DFT results

compound, symmetry, case, functional, mean atomic volume [Å³ per atom], experiment
Au-Cu compound AuCu₄, No. 87, -, HSE06, 13.2, -
Pt-Co-Al compound Pt₂CoAl₃, No. 123, -, PET-OMat-S (machine-learned potential), 13.7, -
In₂Ga₂AsSbP₂, No. 6, at 0.5 GPa, r2SCAN+SOC, 25.4, -
LiCuSc2Se4, I-42m, -, r2SCAN+D3(BJ)-ATM, 24.8, -
BaSb₂As₂O₁₁, No. 166, -, r²SCAN, 15.4, -
β-WB, Cmcm, -, r²SCAN, 10.4, WB (I41/amd): volume = 10.27 Å³/atom (diffraction)
La-Cu-Ga compound LaCuGa₂, No. 166, -, r²SCAN, 20.8, -
zirconium niobium molybdenum carbide (Zr₂NbMoC₃), No. 160, -, PBEsol, 12.8, -
Ta-Cd-Ag compound Ta₆Cd₃Ag, No. 38, -, HSE06, 18.8, -
Ni-Pt-Cu compound NiPt₃Cu₈, No. 164, -, EAM (force field), 12.0, -
Ir-Cd-Ga compound Ir₂CdGa, No. 123, -, r²SCAN, 15.2, -
Hf₄AsGaN₂, No. 187, -, PBEsol, 15.0, -
Hf-Ru compound Hf₂Ru, No. 164, -, optB88-vdW, 18.3, -
La6SnPbO4, Cmmm, -, PBEsol, 23.0, -
hexagonal Mn₃Sn, No. 194, -, PBEsol, 13.2, volume = 15.77 Å³/atom (diffraction)
tin lead sulfide (SnPbS₄), No. 97, -, PET-OMAD-S (machine-learned potential), 22.4, -